compound; symmetry; system; functional; remark; result; measured
Fe5PdNi6; Cmmm; -4.5% uniaxial strain along [100]; LDA; -; calculated Eg 0.0 eV; -
Ba2BiBr; R-3m; -; PBEsol; -; calculated Eg 0.7 eV; -
Ni₁₂AlAgCu₂; P-1, no. 2; +3% biaxial strain in the (010) plane; HSE06; -; "DOS within ~0.4 eV of EF 0.275 states/eV per atom; spin polarization ratio near the Fermi energy -17.45 %; largest local magnetic moment (spin contribution) 0.988 μ_B"; -
C₂₀H₁₇ClN₂O₄; P1, no. 1; at 2 GPa; rVV10; doubtful; hole conductivity effective mass (directional harmonic mean) 2.761 m0; -
Ba2Ag4Sn3P; P-4m2; -; GAM; -; DOS within ~0.2 eV of EF 0.535 states/eV per atom; -
Ta₂Pd₄Hg₃; C2/m, no. 12; -; HSE06; doubtful: it includes the strain energy of another functional's geometry; formation energy per atom -0.1 eV/atom; -
VPt₃Zn₂; P4/mmm, no. 123; -0.8% biaxial strain in the (001) plane; r2SCAN; -; lattice strain Δd/d0 of the (001) planes 0.901 %; -
C₁₈Br₆; Fdd2, no. 43; at 3 GPa; r2SCAN+D3(BJ); -; volume 17 Å3/atom; C18Br6 (Fdd2) at ambient pressure: volume 19.28 Å³/atom (150 K, diffraction)
h-tungstic oxide; P6/mmm, no. 191; +1% biaxial strain in the (11-20) plane; MS-PBEl; -; CBM effective mass 0.26 m0; unstrained WO3 (P21/c): electron mass 0.9 m_e (298 K, approximate value)
CuSnZn₂O₄; Imm2, no. 44; -; TASK; -; calculated Eg 0.0 eV; -
Mg3Hg2Se2Te3; Imm2; -; r2SCAN; -; bulk modulus B 42 GPa; -
monoclinic scandium(III) oxide; -; -; HSE06; -; volume 11 Å3/atom; Sc2O3 (Ia-3): volume 11.89 Å³/atom (296 K, diffraction)
ScVFe₂C; P4/mmm, no. 123; -; HSE03; doubtful: a missing or small moment may come from starting with too little spin, or none; DOS within ~0.2 eV of EF 0.650 states/eV per atom; -
Sn₃S₄Te₂; P-3m1, no. 164; on the lattice of Ti3S4Te2; HSE06; -; DOS within ~0.2 eV of EF 0.305 states/eV per atom; -
AgHgPS₂O₂; C2, no. 5; -; LAK; doubtful: it relaxed to a cell whose proportions differ from the given one's by over 8%; volume 20 Å3/atom; -
MnFe₂CoNi; Fmm2, no. 42; -; PBEsol+DMFT; -; calculated Eg 0.0 eV; -